[DFT (PBEsol)] La4Y3AlO12 (space group P-1), +1.2% biaxial strain in the (100) plane: cell volume per atom = 14 A^3/atom
[r2SCAN meta-GGA] Cu3Cd2AsO6 (space group C2/m): cell volume per atom = 13 A^3/atom
[DFT (PBEsol)] PbMoF6 (space group P312): cell volume per atom = 17 A^3/atom
[r2SCAN meta-GGA] TiAuB (space group P-3m1): cell volume per atom = 13 A^3/atom
[DFT (PBEsol)] Mg2SnSe4 (space group I-42m): cell volume per atom = 28 A^3/atom
[r2SCAN meta-GGA] Li2HgSiSe4 (space group I-42m): cell volume per atom = 24 A^3/atom
[LAK] Pd3Hf (space group Pm-3m): cell volume per atom = 17 A^3/atom [experiment: Pd3Hf (P63/mmc): volume 15.57 Å³/atom (diffraction)]
[DFT (PBEsol)] Hg4SnTe4Se (space group Cm): cell volume per atom = 34 A^3/atom
[r2SCAN meta-GGA] BaSrZn6In (space group P-3m1), P-3m1 order with 100% unlike pairs: cell volume per atom = 22 A^3/atom
[DFT-LDA] krypton (space group P6_3/mmc): cell volume per atom = 38 A^3/atom
[vdW-DF2] VMn2Si (space group P4/mmm): cell volume per atom = 12 A^3/atom
[r2SCAN meta-GGA] Ba3La3YO9 (space group R3): cell volume per atom = 19 A^3/atom
[SevenNet-0 (machine-learned potential)] Hf2Nb3WN6 (space group Amm2): cell volume per atom = 11 A^3/atom
[DFT (PBEsol)] BaCuPS4 (space group I-4), +1.5% biaxial strain in the (001) plane: cell volume per atom = 25 A^3/atom
[r²SCAN+rVV10] Mg2MnIBr5 (space group Cm), spins alternating (001) planes: cell volume per atom = 28 A^3/atom
[r2SCAN meta-GGA] CaNiF6 (space group R-3), +3.6% biaxial strain in the (11-20) plane: cell volume per atom = 13 A^3/atom
[r²SCAN+D3(BJ)] In3B3N4P2 (space group Amm2), at 5 GPa: cell volume per atom = 14 A^3/atom
[r2SCAN meta-GGA] SrInAlF6 (space group P312): cell volume per atom = 18 A^3/atom
[PET-OMAD-S (machine-learned potential)] Nb3Ru (space group Cmcm), +1% biaxial strain in the (001) plane: cell volume per atom = 17 A^3/atom
[r2SCAN meta-GGA] Mg2Hg3S4Se (space group Imm2): cell volume per atom = 25 A^3/atom
[DFT (PBEsol)] YSn3 (space group Cmcm), at 2 GPa: cell volume per atom = 25 A^3/atom
[rVV10] C24H15F6O8BiS8 (space group P-1): cell volume per atom = 11 A^3/atom
[r²SCAN+rVV10] Zr2S2SeTe (space group Pm): cell volume per atom = 26 A^3/atom
[PET-MAD-S 1.6 (machine-learned potential)] LaSc3As4Se4 (space group Pm), +0.75% biaxial strain in the (010) plane: cell volume per atom = 22 A^3/atom